Crystal  Symmetry  Case  Method  Result  experiment
B3AsO6  P212121  -  r2SCAN  formation energy per atom -2.20 eV atom⁻¹  -
Ba2AsO4Cl  Pbcm  -  r2SCAN  G 25 GPa; elastic modulus 63 GPa  -
CuZr2N2Se2  P2/m  (001) surface, slab: large  r2SCAN  H adsorption energy (r2SCAN) 0.03 eV  -
delta′-niobium(III) nitride  P6_3/mmc  -  r2SCAN  G 212 GPa; elastic modulus 525 GPa  NbN (phase not stated): shear modulus = 156 GPa (isotropic average); NbN (ε, hexagonal, P63/mmc): Young's modulus = 480 GPa
lithium cadmium tin telluride (Li2CdSnTe4)  Pmn2_1  -  r2SCAN+rVV10  volume 32.5 Å^3/atom  -
Cu2BaGeS4  P3_121  -  r2SCAN  bulk elastic modulus 63 GPa  -
Cu4TeS  C222_1  -  r2SCAN+rVV10  bulk elastic modulus 82 GPa  -
YScWN4  Pnma  -  r2SCAN  magnetic moment 0.00 μB per atom  -
thallium indium selenide (TlInSe2)  R-3m  -  r2SCAN  computed band-gap energy 0.32 eV  TlInSe2 (I4/mcm): band gap = 1.18 eV (300 K, optical absorption edge)
Mg8Ag7Bi intermetallic  P4/mmm  -  r2SCAN  volume 19.1 Å^3/atom  -
TiMnSi2  Pbam  -  r2SCAN  G 122 GPa; elastic modulus 290 GPa  -
ScAgSCl2  P2_1/m  -  r2SCAN  volume 23.9 Å^3/atom  -